DFT results

intermetallic AgCu<sub>8</sub>Sn<sub>3</sub> in C2, Ag<sub>Sn</sub><sup>0</sup> (next to 12 Cu), 48 atoms per supercell by vdW-DF-C09 → density of electronic states g(E) within roughly 0.4 eV on either side of the Fermi level 0.272 states/eV per atom
HfSb<sub>2</sub> (hafnium antimonide) in Pnnm by r²SCAN → density of electronic states g(E) within roughly 0.4 eV on either side of the Fermi level 0.261 states/eV per atom
Cd<sub>2</sub>OTe in I-42d by r2SCAN+D3(BJ) → density of electronic states g(E) within roughly 0.4 eV on either side of the Fermi level 0.165 states/eV per atom
Ti2Pt2NiCuAl2 in P-4m2, Mn substituting for Cu, 1 in 4 by BEEF-vdW → density of electronic states g(E) within roughly 0.4 eV on either side of the Fermi level 0.588 states/eV per atom
ordered Sn<sub>0.375</sub>Ge<sub>0.625</sub> in Fmm2, Sb<sub>Ge</sub> (site 2 of 3), 1 in every 20 substituted by LDA → density of electronic states g(E) within roughly 0.4 eV on either side of the Fermi level 0.149 states/eV per atom
UFe6Ge6 in P6/mmm, substitutional Si on the Ge site (Si(Ge)) (site 3 of 3), 16.7% Si by rev-vdW-DF2 → density of electronic states g(E) within roughly 0.4 eV on either side of the Fermi level 1.240 states/eV per atom, spin polarization near the Fermi level -14.45 %, total spin moment per cell 8.926 Bohr magnetons, largest atomic spin magnetic moment 1.324 Bohr magnetons
VNbO<sub>4</sub> (vanadium niobium oxide) in I-4m2, Sn<sub>Nb</sub>, 20% Sn substitution by r²SCAN → density of electronic states g(E) within roughly 0.4 eV on either side of the Fermi level 0.321 states/eV per atom, spin polarization near the Fermi level 98.10 %, total spin moment per cell 9 Bohr magnetons, largest atomic spin magnetic moment 1.624 Bohr magnetons
intermetallic Ir<sub>5</sub>Sn<sub>7</sub> in I4mm, Sb<sub>Sn</sub> (site 2 of 3), 1 in every 21 substituted by r²SCAN → density of electronic states g(E) within roughly 0.4 eV on either side of the Fermi level 0.335 states/eV per atom
Ga<sub>4</sub>InAs<sub>3</sub>Sb<sub>2</sub> in R3m, Ge<sub>Ga</sub> (next to 3 As and 1 Sb), 1 in every 12 substituted by r²SCAN → density of electronic states g(E) within roughly 0.4 eV on either side of the Fermi level 0.098 states/eV per atom
ε-TiO by optB88-vdW → density of electronic states g(E) within roughly 0.4 eV on either side of the Fermi level 0.245 states/eV per atom
Cu3Nb2O8 in P-1 by optPBE-vdW (remark: not the ground state) → density of electronic states g(E) within roughly 0.4 eV on either side of the Fermi level 0.359 states/eV per atom, spin polarization near the Fermi level -15.93 %, largest atomic spin magnetic moment 0.494 Bohr magnetons; vs experimental value: ordered moment 0.89 μB (triclinic, polar helicoidal magnetic phase, powder, for Cu, 1.6 K)
intermetallic Sr<sub>2</sub>Au<sub>3</sub>AgGa<sub>4</sub> in P-4m2, Va<sub>Au</sub><sup>0</sup> (5-fold site), 30 atoms per supercell by r2SCAN+rVV10 → density of electronic states g(E) within roughly 0.4 eV on either side of the Fermi level 0.430 states/eV per atom
Sn<sub>4</sub>As<sub>3</sub>S in Cmmm by r²SCAN (remark: doubtful: the cell's symmetry or starting geometry may have kept it from a lower structure) → density of electronic states g(E) within roughly 0.4 eV on either side of the Fermi level 0.397 states/eV per atom
Ti<sub>2</sub>NbB<sub>4</sub> (titanium niobium boride) in Immm, Va<sub>B</sub><sup>0</sup> (3-fold site), 35 atoms per supercell by r2SCAN+rVV10 → density of electronic states g(E) within roughly 0.4 eV on either side of the Fermi level 0.339 states/eV per atom
Y<sub>8</sub>SiSe<sub>3</sub>S<sub>4</sub> in R-3m by LDA → density of electronic states g(E) within roughly 0.4 eV on either side of the Fermi level 0.371 states/eV per atom
TaCrGaC in P-6m2, W substituting for Ta, 1 in 8 by PBEsol → density of electronic states g(E) within roughly 0.4 eV on either side of the Fermi level 0.699 states/eV per atom, total spin moment per cell 0.000 Bohr magnetons, largest atomic spin magnetic moment 0.000 Bohr magnetons
Zr<sub>6</sub>IrTe<sub>2</sub> (zirconium iridium telluride) in P31m, Va<sub>Zr</sub><sup>0</sup> (14-fold site), 27 atoms per supercell by HSE06 → density of electronic states g(E) within roughly 0.4 eV on either side of the Fermi level 0.555 states/eV per atom
intermetallic HfPd<sub>5</sub>Al in P4/mmm, Ti<sub>Hf</sub>, 25% Ti substitution by HSEsol → density of electronic states g(E) within roughly 0.4 eV on either side of the Fermi level 0.148 states/eV per atom
cubic perovskite BaMoO3 in Pm-3m, Ge substituting for Mo, 25% Ge by SCAN → density of electronic states g(E) within roughly 0.4 eV on either side of the Fermi level 0.323 states/eV per atom
BiNiF6 in R-3, Cd substituting for Ni, 1 in 4 by LDA → density of electronic states g(E) within roughly 0.4 eV on either side of the Fermi level 0.217 states/eV per atom, largest atomic spin magnetic moment 0.621 Bohr magnetons
In<sub>3</sub>AsSb<sub>2</sub> in C2/m, Sn<sub>Sb</sub> (next to 5 In and 1 Sb), 1 in every 8 substituted by r²SCAN → density of electronic states g(E) within roughly 0.4 eV on either side of the Fermi level 0.372 states/eV per atom
Al<sub>2</sub>B<sub>5</sub>N<sub>5</sub>As<sub>2</sub> in R3m, P<sub>N</sub> (site 4 of 5), 20% P substitution by r²SCAN → density of electronic states g(E) within roughly 0.4 eV on either side of the Fermi level 0.087 states/eV per atom
NiAs-type AlAs by optB88-vdW → density of electronic states g(E) within roughly 0.4 eV on either side of the Fermi level 0.221 states/eV per atom
YB<sub>6</sub> (yttrium boride) in Pm-3m, Te<sub>B</sub>, 1 in every 24 substituted by vdW-DF3-opt1 → density of electronic states g(E) within roughly 0.4 eV on either side of the Fermi level 0.159 states/eV per atom